Simulation summary

DFT-r2SCAN gives orthorhombic BaNi2P4 a density of 5.12 g/cm³, an energy above competing phases of -14 meV/atom, a cohesive energy of 4.31 eV/atom and a states at Fermi level of 0.27 per eV per atom. r2SCAN+U+rVV10 predicts that Ruddlesden-Popper Sr2TiO4 (I4/mmm) has a volume of 14 Å³ per atom. In experiments on it, the volume is 13.58 Å³/atom (diffraction). DFT-PBEsol gives A15 Mo3Os (No. 223) an energy of formation of 0.0 eV per atom. DFT-HSE06 predicts that CaCu2O4 (No. 88) (element: Li) has a mean binding energy of Li in the voids of 2.24 eV, a mean voltage on filling with Li of 2.24 V, a swelling on filling with Li of 64.7 % and a computed band gap once filled with Li of 2.95 eV. DFT-r2SCAN predicts that the (021) surface of Sr3Rh2Sn7 (Cmmm) has a work function of 3.0 eV. HSE06+D3 predicts that Li2SnSrTe4 (No. 121) has an energy of formation of -1.0 eV per atom. DFT-r2SCAN predicts that a dilute solid solution of sulfur in B3Nb2 (No. 63) has a heat of solution of S of 2.64 eV, a heat of solution of S at saturation of 3.99 eV and a change of volume by one atom of S of 1.6 Å³. DFT-PBEsol predicts that Y3CuO (Cmcm) has a surface energy of the lowest termination of the easiest face of 1.09 J/m² and a work function of the lowest termination of the easiest face of 3.38 eV. DFT-r2SCAN gives cubic Laves phase LaAl2 (Fd-3m) a spin polarisation of the current, negative for the minority spin of 0.00 %, a lowest plasma frequency of any direction of 3.84 eV, a highest plasma frequency of any direction of 3.84 eV, a resistivity times mean free path of 16.0 10⁻¹⁶ Ω m², a resistivity times mean free path, along the best axis of 16.0 10⁻¹⁶ Ω m² and a resistivity times mean free path, along the worst axis of 16.0 10⁻¹⁶ Ω m². DFT-HSE06 predicts that AsK3Se3 (No. 198) has a computed least direct gap of 3.00 eV. r2SCAN+U gives MgO3V (No. 2) a density of 4.09 g/cm³ and an energy above competing phases of 22 meV/atom. DFT-r2SCAN predicts that antifluorite CMg2 has an elongation of the equilibrium shape of 1, a flatness of the equilibrium shape of 1, a share of the equilibrium shape on its main form of face of 100 %, a mean surface energy of the equilibrium shape of 0.97 J/m², a formation energy of a 5 nm particle of 0.275 eV per atom and a sphericity of the equilibrium shape of 0.85. r2SCAN+rVV10 gives GaHgSbTe (No. 31) a density of 6.91 g/cm³, an energy above competing phases of 15 meV/atom and a cohesive energy of 2.46 eV/atom. an optimally tuned hybrid (PBE-based) predicts that CsPrSe2 (No. 166) (remark: 4f levels left out) has a computed excess of the least direct gap over the band gap, by the optimally tuned hybrid of 0.55 eV, a tuned share of exact exchange at short range of 35.3 % and a spread of the Wannier function that it's tuned on of 2.95 Å². DFT-r2SCAN gives chalcopyrite CdGeP2 (I-42d) an electronic permittivity by r2SCAN of 10.81. As measured, CdGeP2 (I-42d) has an electronic permittivity of 9.85 (chalcopyrite). DFT-r2SCAN gives ScAlSi (Cmcm) a volume of 17 Å³ per atom. DFT-r2SCAN predicts that Fe5Ni7(1 1 3) (No. 123) has a work function of 5.0 eV. DFT-r2SCAN predicts that Bi12NiO28Ta3 (No. 1) has a density of 9.22 g/cm³, an energy above competing phases of 42 meV/atom and a cohesive energy of 4.76 eV/atom. DFT-r2SCAN gives AsLiO4Rb2(0 1 0) (No. 36) a surface energy of 0.2 J/m². HSEsol gives Ge19I4Sb4 (No. 218) a computed least direct gap of 1.81 eV, a computed band gap with spin-orbit coupling of 1.66 eV, a density of 6.22 g/cm³ and an energy above competing phases of -22 meV/atom. In experiments on Ge19I4Sb4 (phase not stated), the band gap is 1.16 eV (298 K). In experiments on Ge19I4Sb4 (phase not stated), the density is 6.1 g/cm³ (298 K, from X-ray lattice parameters). DFT-r2SCAN gives Cu5P7Sm4(1 0 2) (No. 121) a surface energy of 0.9 J/m². DFT-HSE06 gives AsPd4Si (No. 62) a computed band gap of 0.0 eV. vdW-DF3-opt2 predicts that As2Se6Te (No. 12) has a net moment of 0.0 μB per atom. DFT-HSE06 predicts that BaCaS2 (No. 123) has a computed least direct gap of 3.20 eV. DFT-r2SCAN gives Ba6Cl2O12Ru3(01-14) (No. 164) a surface energy of 0.5 J/m². r2SCAN+rVV10 gives CrSe2 (P-3m1) a net moment of 0.8 μB per atom. DFT-HSE06 predicts that CaV2O5 (Pmmn) has a computed least direct gap of 3.38 eV, a density of 3.65 g/cm³ and an energy above competing phases of -24 meV/atom. DFT-r2SCAN gives MoN2Ti(0 0 1) (No. 59) a work function of 3.7 eV. DFT-r2SCAN predicts that Br6GdKNa2 (No. 146) (remark: the magnetic order is undecided) has a largest atomic moment of 6.97 μB, a magnetisation of 0.24 T and a lead of parallel spins over the best other order of 0.0 meV per magnetic atom. DFT-HSE06 predicts that Nb2O6Ra (No. 55) has a computed least direct gap of 4.63 eV. DFT-r2SCAN predicts that AlHfZn2(2 2 1) (No. 123) has a surface energy of 2.0 J/m². DFT-HSE06 predicts that ThTaN3 (Pnma) has a volume of 13 Å³ per atom.